Computed values

Crystal; Symmetry; Case; Method; Remark; Result; expt.
InMg₂SbO₆; R3; -; r²SCAN; -; cell volume per atom 11.2 Å³ per atom; -
iron monoboride; Cmcm; -; r²SCAN; -; net magnetization 0.96 μ_B/atom; FeB (Pnma): saturation moment per atom = 0.549 μB (powder, magnetometry)
Sc2TlC; P63/mmc; -; r²SCAN+rVV10; -; bulk modulus B0 93 GPa; -
Ti₃Pb₂O₈; Cm; -; r²SCAN; -; "shear modulus of elasticity 53 GPa; modulus of elasticity in tension 139 GPa"; -
AlCsS₂; C2/c; -; r²SCAN+rVV10; -; cell volume per atom 30.1 Å³ per atom; -
Au4Tl2Sb; P-1; -; r²SCAN; -; bulk modulus B0 52 GPa; -
hafnium diarsenide; Pnma; -; r²SCAN+rVV10; -; net magnetization 0.00 μ_B/atom; -
rubidium tetraperoxoniobate; I4̄2m; -; r²SCAN; -; net magnetization 0.00 μ_B/atom; -
HfZnN₂; P3m1; -; r²SCAN; -; net magnetization 0.00 μ_B/atom; -
Cu₂Ba₂Na₃; Cmmm; -; rev-vdW-DF2; -; net magnetization 0.00 μ_B/atom; -
GeSb4S7; P-3m1; -; HSE06+D3; -; formation enthalpy -0.22 eV atom⁻¹; -
Ga2SbP; I-42d; -; r²SCAN+rVV10; -; phonon thermal conductivity κph in the direction where it is highest, from the Boltzmann equation with r2SCAN at 300 K 28.51 W/mK; -
CuMgInTe3; Cm; -; an independent-particle absorption spectrum (r²SCAN+rVV10, shifted to HSE06's gap); -; "calculated optical absorption edge minus bandgap 0.12 eV; birefringence at 589 nm 0.492; 589 nm refractive index 3.24"; -
FeMoTa₄; P3̄m1; -; r²SCAN; -; "width of the hyperbolic energy window 0.00 eV; C* value in CIELAB colour space 5; color coordinate L* 83; a* (+ red, − green) 0.00; CIELAB b* 5; lowest of the three principal plasma energies 3.40 eV"; -
(CH₇N₄)₂(C₃H₂N₈); P2₁; -; r²SCAN; -; calculated minimum direct energy gap 5.26 eV; -
Mo₂Zr₂C₃; R3̄m; -; r²SCAN; -; "width of the hyperbolic energy window 0.00 eV; C* value in CIELAB colour space 3; color coordinate L* 73; a* (+ red, − green) 1; CIELAB b* -3; lowest of the three principal plasma energies 4.69 eV"; -
Ba₃Li₄As₄; Immm; -; r²SCAN; -; bulk modulus B0 39 GPa; -
Pd₂NiTe₂; Ibam; -; the bands' velocities (r²SCAN, with PBEsol's spin-orbit correction); -; plasma energy ħω_p (r2SCAN) 3.39 eV; -
(110) tetravanadium heptoxide surface; P1̄; -; r²SCAN; -; work function 4.31 eV; -
ordered In₀.₅Ga₀.₅N; I4̄2d; -; r²SCAN; -; phonon thermal conductivity κph in the direction where it is highest, from the Boltzmann equation with r2SCAN at 300 K 64.20 W/mK; -
KDyCdTe3; Cmcm; (010) surface; r²SCAN+rVV10; 4f levels left out; E_vac − E_VBM 3.65 eV; -
TiLi₂TeO₆; P2/c; -; HSE06; -; "calculated minimum direct energy gap 4.14 eV; calculated band gap with SOC 4.14 eV; mass density 4.53 g/cm3; signed distance to the hull of all other phases (positive above) 30 meV/atom"; TiLi2TeO6 (Pnn2): band gap = 3.67 eV
Be₂ZnSe₃; Cmc2₁; -; r²SCAN+rVV10; -; net magnetization 0.00 μ_B/atom; -
Mg₃Te₂Se; Cmc2₁; temperature: 300; r²SCAN+rVV10; -; "phonon thermal conductivity κph in the direction where it is highest, from the Boltzmann equation with r2SCAN at 300 K 8.76 W/mK; Tr(κL)/3 of the isotopically pure material at 300 K (BTE, r2SCAN functional) 7.98 W/mK; 4ph scattering rate Γ_4ph normalised by the total rate for heat-carrying modes at 300 K (BTE with r2SCAN force constants) 15.1 %; thermal-conductivity-weighted median phonon mean free path at 300 K from r2SCAN BTE calculations 103.8 nm; lattice contribution to the thermal conductivity along a at 300 K (Boltzmann transport, r2SCAN functional) 6.96 W/mK; κ_lat,b (300 K, BTE, r2SCAN) 7.32 W/mK"; -
PdMg₂Sr; Cmcm; -; r²SCAN; -; "spin polarization of the current (negative for minority spin) 0.00 %; lowest Drude plasma frequency in any crystal direction 3.17 eV; plasma frequency maximized over polarization directions 5.50 eV; electron mean free path–resistivity product λρ_0 16.8 10⁻¹⁶ Ω m²; product of bulk resistivity and mean free path along the most favourable axis 12.1 10⁻¹⁶ Ω m²; ρλ figure of merit along the least favorable axis 29.4 10⁻¹⁶ Ω m²"; -
Bi₂AsTe; R3̄m; -; GGA-PBEsol; -; "ω_log (with SOC) 7.7 meV; London magnetic penetration depth of the defect-free crystal with spin-orbit coupling (SOC) 43 nm; clean-limit coherence length with SOC 169 nm; Fermi-surface variation of the superconducting energy gap Δ, spin-orbit interaction included 36 %; product λ⟨ω²⟩ of EPC constant and mean square phonon frequency (SOC included) 78 meV²"; -
silver chromium diselenide; R3m; -; Boltzmann equation in r²SCAN; -; average phonon linewidth-to-frequency ratio at 300 K from the Boltzmann transport equation with r2SCAN 32.74 %; -
Ti₄C₃N; R3̄m; -; r²SCAN; -; "width of the hyperbolic energy window 0.00 eV; C* value in CIELAB colour space 5; color coordinate L* 71; a* (+ red, − green) -4; CIELAB b* -3; lowest of the three principal plasma energies 3.58 eV"; -
Ba4Nb2WO12; R3m; -; r²SCANh; without LO-TO splitting; highest optical phonon frequency at Γ 891 cm^-1; -
La₂SrO₄; Cmce; gap: G0W0, wavelength: 193, period: 100, width: 30, height: 150; r²SCAN with the gap of G₀W₀@r²SCAN, with independent particles; -; "n_film(193 nm) 2.54; film extinction coefficient at 193 nm 0.20"; -
(314̄2) skutterudite Ir₂Sn₃Te₃ surface; -; -; r²SCAN; -; surface energy γ 0.99 J m⁻²; -
Zn₂CdO₃; Cc; -; AMSET without the carriers' screening of phonons (r²SCAN's bands fitted to HSE06's, with spin-orbit coupling); -; "hole mobility at 600 K (AMSET) 3 cm²/(V s); maximum p-type power factor at 600 K from AMSET 12.5 μW/(cm K²); AMSET-predicted Seebeck coefficient α at nh = 10¹⁹ cm⁻³ and T = 600 K 541 μV K⁻¹; peak p-type ZT at 600 K with an assumed lattice thermal conductivity 0.52; AMSET hole mobility along the second-best axis at 600 K 3 cm²/(V s); hole POP scattering rate at 600 K (undoped crystal) 240.1 per ps"; -